In₂AlNSb₂ in I4̄m2 by DFT-PBEsol => computed bandgap energy 0.00 eV
Au3TaS2Te2 in Cmm2, -0.8% biaxial strain in the (010) plane by HSE06@PBE => computed bandgap energy 1.40 eV
CsCl-type FeAl, at a pressure of 7.5 GPa by PBE+D2 => computed bandgap energy 0.00 eV; vs observed: FeAl (Pm-3m) at ambient pressure: band gap = 0 eV (metallic, no gap)
CsInI₂ in P3̄m1 by GW (G0W0@PBE) => computed bandgap energy 3.68 eV